Calculated properties

r2SCAN predicts that the (0001) surface of α-Ti (space group P63/mmc) (4.6 Å film) has an electron work function of 4.32 eV. When the (0001) surface of Ti (P63/mmc) is measured, the work function is 4.45 eV (hcp, (0001) face).

PBE+D3(BJ) predicts that an ultrathin sheet of orthorhombic WS2 (space group No. 31) (thickness of 2 layers) has an electron work function of 5.59 eV. Experimentally, WS2 (2H monolayer, P63/mmc) has a work function of 4.2 eV (monolayer, UPS).

r2SCAN+rVV10 predicts that a (100) film of AlSb (about 14 Å thick, with P for the outermost Sb) has an electron work function of 4.47 eV.

PBEsol predicts that an orthorhombic WTiO4(100) slab (space group No. 65) (13.3 Å slab) has an electron work function of 4.80 eV.

PBE gives a trigonal Co2NiSi6(11-20) slab (space group No. 164) (3.8 Å slab) an electron work function of 4.55 eV.

revPBE gives a hexagonal WAs(10-10) slab (space group No. 186) (10.5 Å slab) an electron work function of 4.29 eV.

rev-vdW-DF2 gives an ultrathin sheet of CdI2-type CoO2 (thickness of 2 layers) an electron work function of 7.93 eV.

PBEsol predicts that a tetragonal TiCoNiAl(110) slab (space group No. 99) (6.2 Å slab) has an electron work function of 4.47 eV.

PBE gives a (010) film of TaMo (about 14 Å thick ({110} on the underlying cubic axes)) an electron work function of 4.74 eV.

PBE gives an orthorhombic Fe2SiP(010) slab (space group No. 26) (11.8 Å slab) (remark: doubtful) an electron work function of 3.90 eV.

PBE predicts that a monoclinic TaReSi4(100) slab (space group No. 12) (7.9 Å slab) has an electron work function of 4.91 eV.

PBEsol predicts that a cubic Co(001) slab (space group No. 225) (12.1 Å slab) has an electron work function of 4.81 eV. When Co (fcc, Fm-3m) is measured, the work function is 5 eV.

r2SCAN+SOC predicts that a monoclinic Au2InSb(100) slab (space group No. 11) (11.2 Å slab) has an electron work function of 4.56 eV.

PW91 predicts that a cubic NiAs2(111) slab (space group No. 225) (6.7 Å slab) has an electron work function of 4.56 eV.

PBEsol predicts that a cubic CdSe(001) slab (space group No. 225) (8.5 Å slab) has an electron work function of 5.04 eV.

PBE predicts that the (10-10) surface of Pd5Ni (space group P-3m1) (7.2 Å film) has an electron work function of 4.95 eV.